Calculated properties

crystal	space group	system	method	remark	result	experiment
ScVSi2S2	P4mm	-	revPBE	-	density of states within about 0.4 eV of the Fermi level 0.443 states/eV per atom	-
Ba3SrH6N2Se12	P-6, #174	-	PET-MAD-S 1.6+D3(BJ) (machine-learned potential)	-	volume 23 Å³ per atom	-
NiAs-type CrTe	P6_3/mmc, #194	(11-20)-oriented surface, film 6.2 angstroms in thickness	PBEsol	-	net moment 2.0 μB per atom	-
SrCaAu4O8	I-4, #82	-	MACE-MPA-0 (machine-learned potential)	-	shear modulus (Hill average) 39.47 GPa; Young's modulus (Hill average) 103.0 GPa; highest zone-centre vibration of the computed cell 566.9 cm⁻¹; energy of mixing from SrAu2O4 and CaAu2O4 in the I41/a structure 2.366 meV/atom; Poisson's ratio (Hill average) 0.305; longitudinal speed of sound in a polycrystal 4.004 km/s	-
3R-NbS2	R3m, #160	-	rev-vdW-DF2	-	density of states within about 0.4 eV of the Fermi level 0.717 states/eV per atom	-
rock-salt RbH	Fm-3m, #225	-	B3LYP	-	calculated band gap 4.4 eV	band gap 4.91 eV (powder, optical transmission)
MoCo2B4	Immm, #71	-	PBEsol	-	volume 8 Å³ per atom	volume 8.34 Å³/atom (diffraction)
ZrPtS2Se2	Pm, #6	-	r2SCAN	-	calculated smallest direct gap 0.833 eV	-
ordered Si0.5Ge0.5	Ama2, #40	-	PET-MAD-S 1.6 (machine-learned potential)	-	volume 21 Å³ per atom	-
Pb4SnS3Te2	I4mm, #107	(010)-oriented surface, film 6.2 angstroms in thickness	r2SCAN	-	surface energy 0.1 J/m²	-
GaAlN2	P3m1	Ge substituting for Ga, 1 in 9	LDA	-	substitution energy 2.8 eV	-
Li6MgF8	Fm-3m, #225	neutral fluorine-site vacancy (5-fold site), simulation box of 30 atoms	PBEsol	-	mean outward shift of the defect site's first shell of neighbours 0.066 Å; largest shift of a host atom 0.115 Å	-
Ba2ZrTiO6	Fm-3m	-	PBEsol	-	volume 14 Å³ per atom	-
ordered Ta0.5Nb0.5Ru	P2/m, #10	-	r2SCAN	-	density of states within about 0.2 eV of the Fermi level 0.463 states/eV per atom	-
YIn2N3	Immm	(010) surface, 9.6 Å film	PBE+rVV10L	-	electron affinity 3.6 eV	-
CeNiAs	P6_3/mmc, #194	-	PBE	doubtful	density of states within about 0.4 eV of the Fermi level 1.638 states/eV per atom; spin polarisation near the Fermi level 57.24 %	-